First-principles data

Q: What does r2SCAN+rVV10 give for Nb3Br7Cl [P3m1]?
A: The V/N is 25.4 Å³/atom.

Q: What does DFT (r2SCAN) give for intermetallic Zr3NiRu2Ga3 [P-62m]?
A: The V/N is 16.4 Å³/atom.

Task: estimate the r2SCAN+rVV10 result for Cs2TiTeS2 [Cmcm].
Answer: V/N 33.3 Å³/atom

Task: estimate the DFT (r2SCAN) result for Rb2AmP4O12 [I-4].
Answer: V/N 15.7 Å³/atom

Q: What does DFT (r2SCAN) give for Rb3Eu(BO3)2 [Pnnm]?
A: The V/N is 16.2 Å³/atom.

Task: estimate the DFT (r2SCAN) result for intermetallic Mg3TaIr4 [P4/mmm].
Answer: V/N 15.0 Å³/atom

Q: What does DFT (r2SCAN) give for intermetallic Mg3InGa7 [Cmcm]?
A: The V/N is 20.0 Å³/atom.

Task: estimate the DFT (r2SCAN) result for intermetallic Hf2TiNi2 [Immm].
Answer: V/N 16.4 Å³/atom

Q: What does r2SCAN+rVV10 give for Sr5SnTe6 [C2/m]?
A: The V/N is 36.3 Å³/atom.

Task: estimate the DFT (r2SCAN) result for intermetallic BaMg2Ag4Zn [R-3m].
Answer: V/N 22.7 Å³/atom

Task: estimate the DFT (r2SCAN) result for the lithium dysprosium holmium selenide Li3Dy2HoSe6 [C2/m].
Answer: V/N 23.0 Å³/atom

Task: estimate the r2SCAN+rVV10 result for ordered Cs0.5Rb0.5Po2 [P4/mmm].
Answer: V/N 45.4 Å³/atom

Task: estimate the r2SCAN+rVV10 result for Ca4Te3Br2 [C2/m].
Answer: V/N 33.4 Å³/atom

Task: estimate the DFT (r2SCAN) result for the sodium beryllium sulfide Na6BeS4 [P63mc].
Answer: V/N 20.1 Å³/atom

Task: estimate the DFT (r2SCAN) result for ordered Na0.5Li0.5CuO2 [Cm].
Answer: V/N 11.2 Å³/atom

Task: estimate the r2SCAN+rVV10 result for CsHIBr [Pm].
Answer: V/N 41.0 Å³/atom

Q: What does DFT (r2SCAN) give for Na4Al3Ta(PO4)6 [P1]?
A: The V/N is 11.8 Å³/atom.

Q: What does DFT (r2SCAN) give for intermetallic Ca2ZnIn8 [P4/mmm]?
A: The V/N is 25.2 Å³/atom.

Q: What does DFT (r2SCAN) give for the ruthenium germanide Ru2Ge [Pnma]?
A: The V/N is 13.8 Å³/atom.

Q: What does r2SCAN+rVV10 give for TiSnCl6 [C2/m]?
A: The V/N is 25.9 Å³/atom.

Q: What does DFT (r2SCAN) give for Cr4GaGeC2 [P-6m2]?
A: The V/N is 11.9 Å³/atom.

Task: estimate the DFT (r2SCAN) result for La3Pd4Sn7 [C2/m].
Answer: V/N 23.7 Å³/atom

When NbB (Cmcm) is measured, the volume is 11.39 Å³/atom (diffraction).
Q: What does DFT (r2SCAN) give for niobium monoboride [Pnma]?
A: The V/N is 11.4 Å³/atom.

Task: estimate the r2SCAN+rVV10 result for C10H12MnN2O6 [C2/c].
Answer: V/N 8.2 Å³/atom

Measurements on CuH8C10O4F6 (P-1) find a volume of 10.74 Å³/atom (173 K, diffraction).
Task: estimate the r2SCAN+rVV10 result for CuH8C10O4F6 [P-1].
Answer: V/N 9.9 Å³/atom

Task: estimate the DFT (r2SCAN) result for AgZnGa2 [Pmna].
Answer: V/N 17.1 Å³/atom

Q: What does DFT (r2SCAN) give for Nb2Mo2AlC3 [P63/mmc]?
A: The V/N is 12.5 Å³/atom.

Q: What does DFT (r2SCAN) give for intermetallic YMg5Pt [Cmcm]?
A: The V/N is 21.9 Å³/atom.

Q: What does DFT (r2SCAN) give for BaRhPtIn2 [P4/nmm]?
A: The V/N is 24.0 Å³/atom.

Q: What does r2SCAN+rVV10 give for the cesium gallium antimonide CsGaSb2 [C2/c]?
A: The V/N is 35.0 Å³/atom.

Task: estimate the r2SCAN+U+rVV10 result for CrVO2Br2 [Pmm2].
Answer: V/N 17.7 Å³/atom

Task: estimate the r2SCAN+rVV10 result for the barium copper telluride BaCu2Te2 [I4/mmm].
Answer: V/N 25.4 Å³/atom